Computed values

- monoclinic dicalcium uranate (Ca₂UO₅) (C2/c): a fit to the RPA's screening (on r²SCAN's bands) range-separation parameter μ 1.37 Å⁻¹
- chalcopyrite lithium indium telluride (I-42d): r²SCAN with independent particles and HSE06's gap polarization-dependent absorption edge shift 0.07 eV, high-frequency dielectric constant ε∞ in the independent-particle approximation 6.47
- Ti2BN (Cmcm), (111) surface: r2SCAN E_surf 2.13 J/m2
- monoclinic As₂BaMnO₈ (C2/m): Boltzmann equation in r²SCAN+U coherence fraction κC/κL at 300 K (r2SCAN+U, BTE) 13.00 %, average phonon linewidth-to-frequency ratio at 300 K from the Boltzmann transport equation with r2SCAN+U 3.50 %
- orthorhombic O₆Pt₃Sr (Cmmm): BSE on r²SCAN O K-edge linear dichroism 4.52 Mb, BSE depth of the lowest-energy O K-edge XAS peak below the CBM 0.0 eV
- orthorhombic Hf₃NPt (Pnma): HSE06 calculated energy gap 0.00 eV
- wolframite InTaO4 (P2/c): QSGW with the vertex vertex-corrected QSGW band gap 6.54 eV, lowest direct QP bandgap (QSGW incl. vertex correction) 6.74 eV
- rhombohedral CoFe₈ (R-3): r2SCAN calculated density 8.02 g/cm3, energy above the lowest-energy combination of other phases 5 meV/atom, cohesive energy of the solid 4.73 eV per atom, D(EF) 0.66 per eV per atom
- orthorhombic ordered Mg₀.₇₅Zn₀.₂₅S (Pmn2₁), temperature: 300: r²SCAN+rVV10 lattice thermal conductivity along the c axis at 300 K (BTE, r2SCAN) 14.31 W/mK
- orthorhombic RuSc₃Si₃ (Pnma): r2SCAN magnetization M 0.00 μB/atom
- Ti2ReRh (Fm-3m): r2SCAN atomic volume 14.8 Å3/atom
- B20 MnSi (P213): Meep, on r²SCAN+rVV10 WGP ER (λ = 248 nm) 47.7 dB, transmission of the wire grid at 248 nm 39 %
- tetragonal Ag₆CaGe₂ (P4/mmm), (102) face: r²SCAN+rVV10 vacuum work function 4.10 eV
- rock-salt indium(III) nitride (Fm-3m): r2SCAN atomic volume 12.6 Å3/atom; vs observed: InN (P63mc): volume 15.39 Å³/atom (diffraction)
- monoclinic Be₂MgTe₃ (Cc): HSE06 magnetization M 0.00 μB/atom
- AgMg2InS4 (I-42m): HSE06 ΔHf -1.07 eV per atom